Pb₅S₅SeSn (space group P3m1, no. 156), +3.6% biaxial strain in the (0001) plane, other dimensions held by PET-MAD-S 1.6 (machine-learned potential) => lowest Γ-point phonon frequency excluding acoustic modes (imaginary reported as negative) -60.89 cm⁻¹
LuO₂ (space group C2/m, no. 12) by r2SCAN meta-GGA => lowest Γ-point phonon frequency excluding acoustic modes (imaginary reported as negative) 103.8 cm⁻¹, orientation-averaged phonon thermal conductivity at room temperature 20.55 W/mK, κl,avg (300 K, no isotope scattering) 20.56 W/mK
Ba₂CaO₆Se (space group Fm3̄m, no. 225) by MS2 => V/N 14 Å^3/atom
Al₅Cu₄Pt (space group P4/mmm, no. 123) by optB88-vdW => density of states within about 0.2 eV of the Fermi energy 0.242 states/eV per atom
AgGaHg₂Te₄ (space group I4̄2m, no. 121) by HSEsol => electron band mass 0.04 m_0
ordered ZnS₀.₇₅Se₀.₂₅ (space group I4/mmm, no. 139) by mBEEF => density of states within about 0.2 eV of the Fermi energy 0.127 states/eV per atom
ordered PtSSe₀.₅Te₀.₅ (space group P3m1, no. 156) by rVV10 => V/N 22 Å^3/atom
AuBTi (space group Cmcm, no. 63), on the lattice of TiCuB by HSE06 hybrid DFT => calculated band gap 0.0 eV
AlMgPdPt (space group F4̄3m, no. 216) by HSE06 hybrid DFT => lowest Γ-point phonon frequency excluding acoustic modes (imaginary reported as negative) 108.5 cm⁻¹
ordered Sc₀.₅In₀.₂₅Al₀.₂₅N (space group C2/m, no. 12) by r2SCAN meta-GGA => mh* (harmonic average over directions) 0.656 m_0
In₃Pd₂Pt (space group P4/mmm, no. 123) by r2SCAN+SOC => V/N 18 Å^3/atom
AsLaZn (space group P6₃/mmc, no. 194) by optPBE-vdW => lowest Γ-point phonon frequency excluding acoustic modes (imaginary reported as negative) -41.80 cm⁻¹
SSn₂Te₂ (space group C2/m, no. 12) by DFT-LDA => V/N 27 Å^3/atom
BaNiZnAl2 (space group I4mm) by HISS => density of states within about 0.2 eV of the Fermi energy 0.514 states/eV per atom
Al₂InN₃ (space group P3̄m1, no. 164), +0.8% uniaxial strain along [11-20] by r2SCAN meta-GGA => average lateral strain -0.169 %
BaS₃Sn₂ (space group P3̄m1, no. 164) by r2SCAN meta-GGA => V/N 28 Å^3/atom; vs experiment: BaS3Sn2 (P21/m): volume = 26.70 Å³/atom (diffraction)